Calculations on BaSnBi2 (Cmcm) ((100) in-plane biaxial strain of +1%) with r²SCAN yield a maximum first-shell bond length around barium of 4.407 Å and a strain component in the direction normal to (100) of -1.407 %. With rSCAN, we obtain for Y2O2Te (I4/mmm) ((110) in-plane biaxial strain of +1%) a mean atomic volume of 19.3 Å³/atom. With PBEsol, we obtain for MoCo3 (R-3m) (constrained to the TaCo3 lattice) an average DOS within approximately ±0.4 eV of the Fermi level of 0.982 states/eV per atom, a spin polarisation near the Fermi level of -4.91 % and a largest atomic spin magnetic moment of 0.392 Bohr magnetons. Calculations on orthorhombic InS (Pnnm) with LDA yield an electron band mass of 0.23 m₀. Measurements on it find an electron mass of 0.4 m_e (orthorhombic). Calculations on Sr2ZrTaO6 (Fm-3m) (uniaxial strain ε = -0.5% along [110]) with OFR2 yield an average DOS within approximately ±0.2 eV of the Fermi level of 0.197 states/eV per atom. With MACE-MPA-0 (machine-learned potential), we obtain for Zr2MnRh (P4/mmm) (P4/mmm ordering, 33% unlike pairs) a mean atomic volume of 16.9 Å³/atom. With HSE12s, we obtain for Hf2In2C (R-3m) ((0001) in-plane biaxial strain of -1.5%) an average DOS within approximately ±0.2 eV of the Fermi level of 0.323 states/eV per atom. Calculations on LaCdPS (R-3m) (+5.4% shear strain between [0001] and [1-100]) with HSE12 yield a computed smallest valence-to-conduction band gap at the same k-point of 1.674 eV. Calculations on Pt2CoPdNi4Si4 (Amm2) ((001) in-plane biaxial strain of -0.5%) with optB86b-vdW yield an average DOS within approximately ±0.4 eV of the Fermi level of 0.350 states/eV per atom. With PBEsol+U, we obtain for CaPt4Ag (F-43m) (remark: doubtful) an average DOS within approximately ±0.2 eV of the Fermi level of 0.531 states/eV per atom. Calculations on Pd4Cu3Sn2 (C2/m) with r²SCAN yield an average DOS within approximately ±0.2 eV of the Fermi level of 0.264 states/eV per atom. With PBEsol+DMFT, we obtain for Sc2CuGeO5 (P3m1) a max. long-lived d moment (PM state) of 0.005 Bohr magnetons, a maximum short-time (τ = 0) d-shell moment of 0.205 Bohr magnetons and an effective mass enhancement of 1.000. With HSE06, we obtain for RhCo2Ir2Al5 (P4/mmm) (constrained to the RhCo2Ni2Al5 lattice) an average DOS within approximately ±0.2 eV of the Fermi level of 0.177 states/eV per atom, a spin polarisation near the Fermi level of 14.61 % and a largest atomic spin magnetic moment of 1.041 Bohr magnetons. With LDA, we obtain for Ni3Li (Pmm2) a magneto-crystalline anisotropy energy per atom (positive values indicate an easy axis) of 0.005 meV per atom, a magnetocrystalline anisotropy energy density (positive for an easy axis) of 0.081 MJ/m³, an orbital magnetic moment of the most magnetic element of 0.031 Bohr magnetons, an isotropic Poisson ratio (VRH) of 0.321, a longitudinal sound velocity vl (polycrystalline) of 5.894 km/s and a vt (polycrystal) of 3.027 km/s. With rev-vdW-DF2, we obtain for beta-PbO (under an applied pressure of 1 GPa) an electron band mass of 0.30 m₀. Calculations on ilmenite-type LiNbO3 (R-3) with MACE-MPA-0 (machine-learned potential) yield a formation energy per atom of -2.63 eV per atom. In the lab, LiNbO3 (hexagonal, R3c) shows a formation enthalpy of -1365.2 kJ/mol (298 K). Calculations on vacancy-ordered double perovskite Cs2SnI6 with PBEsol yield a mean atomic volume of 42.8 Å³/atom. In experiments on it, the volume is 43.67 Å³/atom (293 K, diffraction). Calculations on C3H6WN2O6 (P2_1/m) with HSE06 (remark: doubtful) yield a hole eff. mass (directional harmonic avg.) of 4.874 m₀. With r²SCAN, we obtain for CoRuSb2 (P2_1/m) a computed band gap Eg of 0.00 eV. With HSE06, we obtain for Sr2IrPt3Tl4 (P-4m2) a mean atomic volume of 24.0 Å³/atom. With r²SCAN, we obtain for HfRh2Cu (P4/mmm) an elastic stiffness constant C13 of 180.7 GPa, an elastic stiffness constant C33 of 290.1 GPa, an elastic stiffness constant C44 of 115.1 GPa, an isotropic Poisson ratio (VRH) of 0.313, a longitudinal sound velocity vl (polycrystalline) of 5.090 km/s and a vt (polycrystal) of 2.657 km/s. With PBEsol, we obtain for Ag3Cu2NiIn2 (R3m) (under an applied pressure of 5 GPa) a mean atomic volume of 15.0 Å³/atom. With PBEsol, we obtain for ordered In0.5Al0.5Te (Pnma) a formation energy per atom of -0.27 eV per atom. With PBEsol, we obtain for Mo2RhAg5 (Amm2) a formation energy per atom of 0.53 eV per atom. With HSE06+D3, we obtain for ordered BBr1.5I1.5 (P-6) (under an applied pressure of 1 GPa) a computed smallest valence-to-conduction band gap at the same k-point of 3.702 eV. With HSE06, we obtain for TiNi3 (Pmmn) a mean atomic volume of 11.4 Å³/atom. Experimentally, TiNi3 (P63/mmc) has a volume of 11.67 Å³/atom (diffraction). Calculations on Mg4NiSTe4 (I-4) with PET-OMat-S (machine-learned potential) yield an elastic stiffness constant C44 of 13.36 GPa, an isotropic Poisson ratio (VRH) of 0.398, a longitudinal sound velocity vl (polycrystalline) of 3.689 km/s, a vt (polycrystal) of 1.522 km/s and an elastic Debye temperature θD of 164.7 K. Calculations on TiZr2C2 (Immm) with PBEsol yield a formation energy per atom of -0.74 eV per atom. Calculations on BaCaSbH (P6_3mc) with evGW0@PBEsol yield a computed smallest valence-to-conduction band gap at the same k-point of 2.639 eV. Calculations on MgCd3Hf4N8 (C2) with WC (remark: doubtful: it includes the strain energy of another functional's geometry) yield a formation energy per atom of -1.18 eV per atom. Calculations on AuCd-type MoPt ((001) in-plane biaxial strain of +1.5%) with HSE06 yield an average DOS within approximately ±0.2 eV of the Fermi level of 0.474 states/eV per atom and a mean Fermi velocity ⟨vF⟩ of 4.982 10⁵ m/s. With LDA, we obtain for Zr6GeSb2 (P-6) (remark: doubtful: it includes the strain energy of another functional's geometry) an energy per atom referenced to the P-62m-ordered phase with 50% unlike pairs of 76.19 meV per atom.